Simulation summary

iron nitride Fe$_{3}$N$_{2}$ [Pnma] / SevenNet-l3i5 (machine-learned potential) / average volume per atom: 8.9 Å^3/atom
ilmenite-type ZnSiO$_{3}$ / SevenNet-0 (machine-learned potential) / incompressibility: 180 GPa [expt.: bulk modulus 216 GPa (powder, static compression to 12 GPa)]